monoclinic Hf2ZrSe6 (space group Cm, monoclinic)
functional: DSH
calculated energy band gap: 1.20 eV

monoclinic Y2IrGa3 (space group Cm, monoclinic)
functional: OFR2
calculated energy band gap: 0.00 eV

BaLa2SnO6 (space group R3), +3% uniaxial strain along [0001]
functional: WC
calculated energy band gap: 3.04 eV

orthorhombic Sn3Pb2Si3 (space group Amm2, orthorhombic), at a pressure of 1 GPa
functional: LDA
calculated energy band gap: 0.00 eV

cubic In3BN4 (space group P-43m, cubic)
functional: mBEEF
remark: doubtful: the gap is so narrow that the bands may be crossed or inverted
calculated energy band gap: 0.04 eV

rhombohedral Cd4SSe2Te (space group R3m, rhombohedral), -2% equibiaxial strain in (10-10)
functional: HSE06
calculated energy band gap: 0.79 eV

Be2SSe (space group P-4m2), +2% biaxial strain in the (100) plane
functional: vdW-DF3-opt2
calculated energy band gap: 2.36 eV

cubic InZrCu4 (space group F-43m, cubic)
functional: optB88-vdW
calculated energy band gap: 0.00 eV

monoclinic gallium(III) selenide (space group Cm, monoclinic)
functional: evGW@r2SCAN
calculated energy band gap: 2.41 eV
lab value: Ga2Se3 (β, Cc): band gap 1.98 eV (300 K, indirect, optical absorption)

AlB2-type scandium diboride (space group P6/mmm, hexagonal), -1.5% strain applied along the [0001] axis
functional: PBEsol
calculated energy band gap: 0.00 eV
lab value: unstrained ScB2 (P6/mmm): band gap 0 eV (a metal, no gap)

orthorhombic tungsten oxytrichloride (space group Cmcm, orthorhombic)
functional: optPBE-vdW
calculated energy band gap: 0.00 eV

tetragonal Co2FeSn (space group P4/mmm, tetragonal)
functional: LDA
calculated energy band gap: 0.00 eV

orthorhombic Mn5Fe (space group Cmmm, orthorhombic)
functional: r2SCAN
remark: doubtful
calculated energy band gap: 0.00 eV

CdI2-type SiS2 (space group P-3m1), +2.25% uniaxial strain along [11-20]
functional: rev-vdW-DF2
calculated energy band gap: 1.06 eV

rhombohedral Hf2B (space group R3m, rhombohedral)
functional: vdW-DF3-opt2
calculated energy band gap: 0.00 eV

rhombohedral MgCdCa2O4 (space group R3m, rhombohedral)
functional: HISS
calculated energy band gap: 3.71 eV

rhombohedral Sb2Te3 (space group R-3m), -0.8% uniaxial strain along [1-100]
functional: HSE06+D3(BJ)
calculated energy band gap: 0.15 eV
lab value: unstrained Sb2Te3 (R-3m): band gap 0.28 eV

CsNaCdO2 (space group C2/m)
functional: PBEsol
calculated energy band gap: 1.19 eV

rhombohedral MnPtF6 (space group R-3, rhombohedral), +2% strain applied along the [11-20] axis
functional: HISS
calculated energy band gap: 4.95 eV

magnesium oxide, +1.2% equibiaxial strain in (110)
functional: PBEsol
calculated energy band gap: 4.43 eV
lab value: unstrained MgO (rocksalt, Fm-3m): band gap 7.77 eV (300 K)

Nb6IrPt (space group Pm-3)
functional: PBEsol
calculated energy band gap: 0.00 eV

monoclinic Mg2TeS (space group Cm, monoclinic)
functional: revTPSS
calculated energy band gap: 2.20 eV

gamma-copper(I) bromide
functional: SCAN
calculated energy band gap: 0.85 eV
lab value: band gap 2.91 eV (γ, 298 K, direct)

tetragonal HfSnSi2O8 (space group I-4m2, tetragonal)
functional: r2SCAN
calculated energy band gap: 3.68 eV

moncheite (platinum ditelluride)
functional: HISS
calculated energy band gap: 0.00 eV
lab value: PtTe2 (layered 1T, P-3m1): band gap 0.5 eV (monolayer, scanning tunneling spectroscopy)

B1 indium nitride
functional: optB88-vdW
calculated energy band gap: 0.00 eV
lab value: InN (P63mc): band gap 0.7 eV (approximate)

VSb2 (space group I4/mcm), -2% biaxial strain in the (110) plane
functional: HSE06
calculated energy band gap: 0.00 eV

orthorhombic indium vanadate (space group Cmcm, orthorhombic)
functional: HSE06
calculated energy band gap: 4.71 eV

BeZn3O4 (space group I-42m)
functional: r2SCAN+D3(BJ)
calculated energy band gap: 2.16 eV

ilmenite-type magnesium titanate, -3.6% strain applied along the [1-100] axis
functional: WC
calculated energy band gap: 3.42 eV
lab value: unstrained MgTiO3 (R-3): band gap 3.7 eV (298 K)

palladium, +1.5% equibiaxial strain in (111)
functional: optB86b-vdW
calculated energy band gap: 0.00 eV
lab value: unstrained Pd (Fm-3m): band gap 0 eV (a metal, no gap)

Sn6Si3Ge (space group R3m), at 4.5 GPa
functional: PBEsol
calculated energy band gap: 0.00 eV